Q: What does HSE06+BSE give for LiIO3 (P63) (+0.8% biaxial strain in the (0001) plane)?
A: The binding energy of the first direct exciton is 1.185 eV, the energy of the lowest optically active exciton is 4.185 eV and the RI at 589 nm (incl. excitons) is 2.064.
As measured, unstrained LiIO3 (P63) has a refractive index of 1.86 (single crystal).

Task: estimate the DFT-HSE06 result for RbKTl2BrCl3 (Pm).
Answer: crystal density 4.181 g/cm^3, mean NN distance 3.249 angstrom, lattice parameter a 8.077 angstrom, b-axis lattice constant 4.650 angstrom, c lattice constant 8.078 angstrom and conventional unit cell angle β 109.6 deg

Q: What does CHGNet 0.3.0 (machine-learned potential) give for V2Ni2PtPd (Pmm2) (-1.5% biaxial strain in the (100) plane)?
A: The lowest optical-branch frequency at the BZ center (negative for an imaginary mode) is 35.01 cm-1.

Task: estimate the r²SCAN0 result for W$_{2}$BiNaO$_{8}$ (I$\bar{4}$).
Answer: volume 13.0 A^3/atom

Q: What does DFT-HSE06 give for Pb$_{4}$ZrHf$_{3}$Y$_{4}$ (C2/m)?
A: The volume is 26.6 A^3/atom.

Task: estimate the EAM (force field) result for Cu$_{2}$AgAu (P4/mmm).
Answer: Hill-averaged shear modulus G$_{H}$ 28.10 GPa, Hill Young's modulus E$_{H}$ 78.47 GPa, elastic stiffness c11 174.6 GPa, elastic stiffness c12 101.2 GPa, elastic stiffness c13 123.4 GPa and elastic stiffness c33 122.1 GPa

Q: What does DFT-r2SCAN give for Ru$_{3}$CuNi$_{2}$Pt$_{2}$ (Fmmm)?
A: The crystal density is 13.89 g/cm^3, the mean NN distance is 2.599 angstrom, the lattice parameter a is 7.304 angstrom, the b-axis lattice constant is 7.397 angstrom, the c lattice constant is 7.742 angstrom and the average distance from Cu to its 12 nearest neighbors is 2.645 angstrom.

Task: estimate the r²SCAN+SOC result for MgCsH$_{3}$ (R$\bar{3}$m).
Answer: E$_{f}$ -0.34 eV per atom

Task: estimate the vdW-DF-C09 result for Ni$_{2}$Nb (Cmcm).
Answer: D(E) averaged from about 0.2 eV below to about 0.2 eV above E$_{F}$ 0.688 states/eV per atom

Task: estimate the DFT-HSE06 result for Hf$_{3}$Se$_{3}$S$_{2}$Te (P1).
Answer: computed direct band gap 1.785 eV

Task: estimate the DFT-r2SCAN result for Pb$_{2}$SrRb$_{2}$Se$_{4}$ (C2/m).
Answer: crystal density 5.212 g/cm^3, mean NN distance 2.958 angstrom, lattice parameter a 18.64 angstrom, b-axis lattice constant 4.338 angstrom, c lattice constant 8.831 angstrom and conventional unit cell angle β 118.1 deg

Q: What does HSE12s give for SnZnCu$_{2}$S$_{4}$ (I$\bar{4}$) (ε_[001] = +3%, uniaxial) (remark: without LO-TO splitting)?
A: The highest phonon wavenumber at q = 0 (without LO–TO splitting) is 359 cm-1.
In experiments on unstrained SnZnCu2S4 (I-4), the highest zone-centre phonon is 352 cm⁻¹ (single crystal, polarised Raman scattering).

Q: What does DFT-PBEsol give for Ti$_{3}$HfC$_{2}$As$_{2}$ (P3m1) (remark: without LO-TO splitting)?
A: The highest phonon wavenumber at q = 0 (without LO–TO splitting) is 595 cm-1.

Task: estimate the DFT (LDA) result for Cu$_{2}$SiS$_{3}$ (Imm2).
Answer: computed band gap E$_{g}$ 0.16 eV
Measurements on Cu2SiS3 (Cc) find a band gap of 2.56 eV (powder).

Task: estimate the rVV10 result for TiAs$_{2}$O$_{6}$Cl$_{2}$ (P$\bar{3}$).
Answer: volume 19.9 A^3/atom

Task: estimate the PET-OMAD-S (machine-learned potential) result for CsCl-type ZnSc.
Answer: bulk elastic modulus 75 GPa

Task: estimate the PBEsol+D3(BJ) result for In$_{5}$P$_{4}$Sb (I$\bar{4}$).
Answer: computed band gap E$_{g}$ 0.53 eV

Q: What does DFT-HSE06 give for InAl$_{2}$BNP$_{3}$ (Cm)?
A: The volume is 16.6 A^3/atom.

Q: What does PET-MAD-S 1.6 (machine-learned potential) give for Sn$_{3}$InLa$_{6}$ (Pmm2)?
A: The E$_{f}$ is -0.72 eV per atom.

Task: estimate the DFT (LDA) result for Be$_{4}$CdS$_{2}$Se$_{3}$ (Imm2) (ε_[010] = +3%, uniaxial).
Answer: ΔE vs. the undeformed cell 5.373 meV atom⁻¹ and applied uniaxial stress (σ > 0 for tension) 3.342 GPa

Task: estimate the PET-MAD-S 1.6 (machine-learned potential) result for KAsF$_{4}$ (C2).
Answer: lowest optical-branch frequency at the BZ center (negative for an imaginary mode) 94.62 cm-1

Task: estimate the rMS-RPBEl result for Ta$_{2}$MgO$_{6}$ (P4$_{2}$/mnm) ([110] axis strained by +1.6%, remaining dimensions unchanged).
Answer: ΔE vs. the undeformed cell 3.076 meV atom⁻¹ and applied uniaxial stress (σ > 0 for tension) 5.607 GPa

Task: estimate the HSE06+D3 result for In$_{2}$IClBr$_{4}$ (P1).
Answer: volume 33.7 A^3/atom

Q: What does r²SCAN+rVV10 give for GaRhV (I4mm)?
A: The ρλ perpendicular to the c-axis is 13.67 10⁻¹⁶ Ω m² and the ρλ figure of merit for c-axis transport is 7.833 10⁻¹⁶ Ω m².